First-principles data

| Compound | Symmetry | Case | Method | Remark | Result | measured |
|---|---|---|---|---|---|---|
| monoclinic BGaIn<sub>4</sub>P<sub>6</sub> | No. 8 | - | AK13 | - | reciprocal of the direction-averaged inverse hole effective mass 0.327 m₀ | - |
| high-temperature La<sub>2</sub>O<sub>6</sub>W | - | - | HISS+SOC | - | theoretical bandgap 5.10 eV | - |
| tetragonal Au<sub>2</sub>BiCu<sub>2</sub>Sn(100) surface | No. 107 | 4.2 Å film | DFT-HSE06 | doubtful | density of states within about 0.2 eV of the Fermi energy 0.179 states/eV per atom | - |
| FeCo2Al8 | Immm | - | DFT-PBEsol | not the ground state | unit-cell edge length a 3.949 Å; lattice constant b 7.088 Å; cell length c 10.59 Å; D<sub>calc</sub> 4.364 g/cc; avg. NN distance r<sub>NN</sub> 2.472 Å; minimum atomic pair distance r<sub>min</sub> 2.456 Å | - |
| trigonal Hf<sub>2</sub>S<sub>10</sub>Ti<sub>2</sub>Zr | No. 156 | In<sub>Ti</sub> defect (site 1 of 2), 1 in 6 | DFT-HSE06 | - | theoretical largest energy gap near the Fermi level 0.666 eV; theoretical HOMO-LUMO gap 0.000 eV | - |
| rhombohedral ordered W<sub>1.5</sub>Mo<sub>1.5</sub>Al | No. 155 | - | DFT-PBEsol | - | C<sub>33</sub> 410.6 GPa; C<sub>44</sub> 158.4 GPa; ν<sub>H</sub> 0.268; isotropic aggregate V<sub>P</sub> 5.971 km/s; S-wave velocity of the polycrystalline material 3.363 km/s; θ<sub>D</sub> from elastic constants 451.4 K | - |
| monoclinic AsFrSe<sub>3</sub>(100) surface | No. 4 | 14.8 Å film | DFT-HSE06 | - | CBM depth below vacuum 2.91 eV | - |
| rhombohedral Cu<sub>3</sub>Pt<sub>3</sub>Ti<sub>2</sub> | No. 155 | Zn<sub>Pt</sub> defect, 1 in 12 | DFT-r2SCAN | - | unit-cell edge length a 6.973 Å; cell length c 8.082 Å; average distance from the dopant site to its 12 nearest neighbors 2.742 Å; lattice volume change on a per-atom basis -0.971 % | - |
| monoclinic AsBa<sub>2</sub>NZn | No. 11 | - | DFT-r2SCAN | - | unit-cell edge length a 7.155 Å; lattice constant b 4.189 Å; cell length c 9.206 Å | - |
| θ-NTa(11-20) surface | - | 8.8 Å film | DFT-r2SCAN | - | electron work function 4.58 eV | NTa (phase not stated): work function 4.3 eV (film, approximate, gate metal) |
| Sn2TiO4 | P42/mbc | - | DD-RSH-CAM | - | theoretical largest energy gap near the Fermi level 2.080 eV; theoretical HOMO-LUMO gap 2.080 eV | band gap 1.5 eV (powder, surface photovoltage spectroscopy) |
| trigonal C<sub>4</sub>MoTa<sub>2</sub>W | No. 156 | - | DFT-PBEsol | - | E<sub>form</sub> -0.24 eV per atom | - |
| triclinic AsIn<sub>7</sub>N<sub>6</sub> | No. 1 | neutral V<sub>In</sub> defect (site 5 of 7), 28-atom cell, from the pure elements | r2SCAN+D4 | - | defect formation energy 3.20 eV | - |
| monoclinic MoTa<sub>2</sub>(100) surface | No. 12 | 8.0 Å film | N12 | doubtful: it includes the strain energy of another functional's geometry | surface energy 3.28 J m⁻² | - |
| Cd2Zn3Te5 | R3m | - | DFT-r2SCAN | - | unit-cell edge length a 4.437 Å; cell length c 54.82 Å | - |
| monoclinic Ag<sub>2</sub>F<sub>10</sub>MgZn<sub>3</sub> | No. 8 | - | DFT (LDA) | - | volume 12.2 Å3/atom | - |
| monoclinic SSiTe | No. 14 | two-dimensional (2D) nanosheet, 2 layers | HSE06+D3 | - | CBM depth below vacuum 3.26 eV | - |
| tetragonal AsAuZr<sub>4</sub>(101) surface | No. 124 | 4.2 Å film | DFT-r2SCAN | - | avg. NN distance r<sub>NN</sub> 2.778 Å; separation of the film's two opposite outermost atomic planes 2.866 Å; minimum atomic pair distance r<sub>min</sub> 2.712 Å | - |
| tetragonal BLaMn<sub>2</sub>Si<sub>2</sub> | No. 123 | Sn<sub>Si</sub> defect, 1 in 8 | DFT (LDA) | - | density of states within about 0.4 eV of the Fermi energy 0.634 states/eV per atom; spin polarization ratio near the Fermi energy -17.49 %; net μ<sub>spin</sub> per cell 6.503 Bohr magnetons; maximum atom-resolved spin moment 0.991 Bohr magnetons | - |
| Ga2AlAs3 | C2221 | Si substituting for Ga (site 1 of 2), 1 in 8 | r2SCAN+SOC | - | theoretical largest energy gap near the Fermi level 1.059 eV; theoretical HOMO-LUMO gap 0.000 eV | - |
| Cs2Se | Fdd2 | (010) surface, 9.6 Å film | DFT-HSE06 | - | ionization energy 3.03 eV | - |
| V2Se | P4/nmm | sheet, 2 layers | rVV10 | - | density of states within about 0.2 eV of the Fermi energy 0.877 states/eV per atom | - |
| monoclinic KNa<sub>2</sub>O<sub>3</sub>PS | No. 8 | neutral V<sub>S</sub> defect, 32-atom cell | DFT-r2SCAN | - | avg. 1NN radial relaxation around the defect (+ outward, − inward) -0.241 Å; largest displacement magnitude among host-lattice atoms 0.256 Å | - |
| rhombohedral H<sub>6</sub>Li<sub>4</sub>Ru | No. 167 | neutral V<sub>Li</sub> defect (6-fold site), 44-atom cell, from the pure elements | DFT-HSE06 | doubtful: it includes the strain energy of another functional's geometry | defect formation energy 3.10 eV | - |